Ni3PtZr2Si4 in P-4m2 by vdW-DF2 => electronic density of states near the Fermi level (within about 0.2 eV) 0.490 states/eV per atom
AuScTe2 in R-3m, with the lattice vectors of ScInTe2 by r²SCAN+rVV10 => electronic density of states near the Fermi level (within about 0.2 eV) 0.220 states/eV per atom, Fermi-surface average of v_F 3.434 10⁵ m/s
Mo6W in C2/m by WC => electronic density of states near the Fermi level (within about 0.2 eV) 0.632 states/eV per atom
InSnBa2 in Cm, -1.5% uniaxial strain parallel to [100] by r²SCAN => electronic density of states near the Fermi level (within about 0.2 eV) 0.666 states/eV per atom, Fermi-surface average of v_F 3.619 10⁵ m/s, strain energy E_s 1.275 meV atom⁻¹, σ (uniaxial, tension positive) -0.527 GPa
1T-ZrTe2 in P-3m1 by GGA-PBEsol => electronic density of states near the Fermi level (within about 0.2 eV) 0.323 states/eV per atom, Fermi-surface average of v_F 4.593 10⁵ m/s
Co2RbSe2 in I4/mmm by HSE => electronic density of states near the Fermi level (within about 0.2 eV) 0.260 states/eV per atom, electron spin polarization in an energy window around E_F -38.80 %, maximum local spin moment 2.263 Bohr magnetons [observed: ordered moment = 0.59 μB (single crystal, for Co, SQUID-VSM magnetisation)]
GaGe in F-43m by rSCAN => electronic density of states near the Fermi level (within about 0.2 eV) 0.572 states/eV per atom, Fermi-surface average of v_F 7.831 10⁵ m/s
Al2In2NAs3 in Pmm2 by revTPSS => electronic density of states near the Fermi level (within about 0.2 eV) 0.028 states/eV per atom
Hf2InC MAX phase in P63/mmc by LAK => electronic density of states near the Fermi level (within about 0.2 eV) 0.230 states/eV per atom
Ni2Rh5 in I4/mmm by GGA-PBEsol => electronic density of states near the Fermi level (within about 0.2 eV) 1.567 states/eV per atom, electron spin polarization in an energy window around E_F -10.76 %, maximum local spin moment 0.325 Bohr magnetons
Pd2HfLi in Fm-3m, with the lattice vectors of MgHfPd2 by r²SCAN => electronic density of states near the Fermi level (within about 0.2 eV) 0.579 states/eV per atom, Fermi-surface average of v_F 6.165 10⁵ m/s, G_VRH 18.53 GPa, Hill Young's modulus E_H 52.21 GPa, single-crystal elastic constant C11 108.5 GPa, single-crystal elastic constant C12 88.68 GPa
PtIrSr2Si2 in P-4m2, +5.4% shear deformation between [100] and [001] by rSCAN => electronic density of states near the Fermi level (within about 0.2 eV) 0.301 states/eV per atom
CoMnB2 in Pmc21, under 8 GPa by HSE (remark: doubtful: the cell isn't fully relaxed) => electronic density of states near the Fermi level (within about 0.2 eV) 0.226 states/eV per atom, electron spin polarization in an energy window around E_F -21.28 %, maximum local spin moment 3.297 Bohr magnetons
CuCaO2 in Cmmm, biaxial ε_∥ = +1.5%, (010) plane by DFT-LDA => electronic density of states near the Fermi level (within about 0.2 eV) 0.265 states/eV per atom
MoTaS2Se2, 2D form, uniaxially strained by +4% along a shortest lattice vector by r²SCAN+rVV10 => electronic density of states near the Fermi level (within about 0.2 eV) 0.418 states/eV per atom
MoNi3 in Pmmn, +0.8% biaxial strain in the (001) plane by GGA-PBEsol => electronic density of states near the Fermi level (within about 0.2 eV) 0.821 states/eV per atom, strain energy E_s 2.023 meV atom⁻¹, direction-averaged in-plane stress σ_ip (positive for tension) 3.499 GPa
ZnTi2N MAX phase, +3.38% shear deformation between [0001] and [11-20] by r²SCAN+rVV10 => electronic density of states near the Fermi level (within about 0.2 eV) 0.496 states/eV per atom
Ga2Ti2Fe in P4/mbm, biaxial ε_∥ = +3%, (001) plane by GGA-PBEsol => electronic density of states near the Fermi level (within about 0.2 eV) 0.669 states/eV per atom, electron spin polarization in an energy window around E_F 4.05 %, maximum local spin moment 1.833 Bohr magnetons, direction-averaged in-plane stress σ_ip (positive for tension) 5.502 GPa
PbMoSe3Te in Pm by M06-SX => electronic density of states near the Fermi level (within about 0.2 eV) 0.276 states/eV per atom
Te3As4 in R-3m, biaxial ε_∥ = -1.2%, (0001) plane by r²SCAN+D3(BJ) (remark: doubtful: the average over energy may be far from the value at the Fermi level itself, and can even change the other way) => electronic density of states near the Fermi level (within about 0.2 eV) 0.135 states/eV per atom
InSc2Se in R3m by DFT-LDA => electronic density of states near the Fermi level (within about 0.2 eV) 0.691 states/eV per atom, Fermi-surface average of v_F 3.277 10⁵ m/s
NiCo2Fe4Mn in I4/mmm by HSE => electronic density of states near the Fermi level (within about 0.2 eV) 0.327 states/eV per atom, electron spin polarization in an energy window around E_F -30.63 %, maximum local spin moment 3.288 Bohr magnetons
PtNiPd2Ge2 in P-4m2 by DFT-LDA => electronic density of states near the Fermi level (within about 0.2 eV) 0.192 states/eV per atom
W2Ni2Si3Ge in P4mm by N12-SX => electronic density of states near the Fermi level (within about 0.2 eV) 0.488 states/eV per atom